Computed values

formula	space group	case	functional	remark	result	expt.
Cr	Im-3m	-	LDA	-	V/N 11 Å^3/atom	volume 11.99 Å³/atom (diffraction)
ordered Cd₀.₄Zn₀.₆O	Imm2	-	PBE	-	density 5.962 g/cm³; mean nearest-neighbor separation 2.042 Å; unit-cell parameter a 3.376 Å; unit-cell edge length b 17.00 Å; c 4.864 Å; average of the 4 shortest interatomic distances from the Cd site 2.215 Å	-
B1 titanium(IV) carbide	-	-	LDA	-	electronic DOS in a window of about ±0.2 eV centered on the Fermi energy 0.149 states/eV per atom; G_VRH 197.0 GPa; polycrystalline Young's modulus (Hill) 480.3 GPa; C11 595.3 GPa; C12 129.9 GPa; C44 176.2 GPa	shear modulus 183 GPa (polycrystal, 298 K), Young's modulus 470 GPa (fcc), C11 512 GPa (single crystal), C12 113 GPa (cubic, single crystal, 298 K), C44 180.9 GPa (single crystal, 298 K)
ordered Cs₀.₅Li₁.₅S	P3̄m1	-	HSE06@PBE	-	theoretical band gap Eg 3.6 eV	-
zinc-blende tin monocarbide	-	-	GW (G0W0@PBE)	-	theoretical smallest valence-to-conduction band gap at the same k-point 1.081 eV	-
HfSn₃Se₈	Pmmm	-	PBEsol	-	V/N 25 Å^3/atom	-
AgCuSnSe3	Cm	-	PBEsol	-	shortest Cu–neighbor distance in the first coordination shell 2.373 Å; longest Cu bond length in the first coordination shell 2.421 Å	-
HfTiI8	P2	-1% uniaxial strain along [100]	PBE+D3(BJ)	-	V/N 38 Å^3/atom	-
NaLiNb₂O₆	R3	biaxially strained by -1.6% in the (112̄0) plane	revPBE	-	electron effective mass 1.03 m_0	-
CoNi3Si8	R-3m	-	r²SCAN+rVV10	-	V/N 13 Å^3/atom	-
CdNi₂O₄	Fd3̄m	-	MACE-MPA-0 (machine-learned potential)	-	C11 174.3 GPa; C12 174.1 GPa; C44 82.64 GPa	-
SbBN₂	R3	-	r²SCAN+D3(BJ)	doubtful	harmonic average of the effective mass of holes over crystal directions 3.672 m_0	-
PbSiC₂	Pmm2	at 0.5 gigapascals	LDA	-	theoretical band gap Eg 0.0 eV	-
InGa₃AlSb₅	Imm2	biaxially strained by +1.2% in the (001) plane	PBE+D4	doubtful	ΔE vs. the undeformed cell 1.857 meV per atom	-
ZrSi (zirconium monosilicide)	Fm3̄m	constrained to the ZrAs lattice	PBE	without LO-TO splitting	top zone-centre optical mode 328 1/cm	-
3C-SiC	F-43m	+1% biaxial strain in the (111) plane, other dimensions held	GW (G0W0@PBE)	-	theoretical band gap Eg 2.1 eV	unstrained SiC (β (cubic, diamond-type), F-43m): band gap 2.2 eV
kieserite-type MgH2SeO5	C2/c	+3% uniaxial strain along [010]	PET-OMat-S (machine-learned potential)	-	V/N 11 Å^3/atom	-
ordered MnSe₀.₅Te₀.₅	R3m	-	PBE+D2	not the ground state; doubtful: it includes the strain energy of another functional's geometry	formation energy per atom -0.1 eV/atom	-
Fe₂PBi	P6̄m2	at 2.5 gigapascals	PBEsol	-	electronic DOS in a window of about ±0.2 eV centered on the Fermi energy 1.167 states/eV per atom; mean Fermi speed 2.049 10⁵ m/s; degree of spin polarisation around EF -66.48 %; maximum spin magnetic moment on a single atom 1.074 Bohr magnetons	-
GeSi7	Cm	at 1.5 GPa	PBEsol	-	longest Si bond length in the first coordination shell 2.385 Å; relative volume change -1.582 %	-
lonsdaleite germanium	-	biaxially strained by +3.6% in the (101̄0) plane	r2SCAN	-	V/N 24 Å^3/atom	unstrained Ge (Fd-3m): volume 22.63 Å³/atom (diffraction)
2H-tungsten(IV) selenide	-	biaxially strained by +1.2% in the (0001) plane	PBE+D3(BJ)	-	out-of-plane strain normal to (0001) -0.453 %	-
NaLiGa₂Se₄	C222₁	-	r²SCAN+D3(BJ)-ATM	-	electron effective mass 0.29 m_0	-
Si₇C	P4̄3m	-	LDA	-	V/N 17 Å^3/atom	-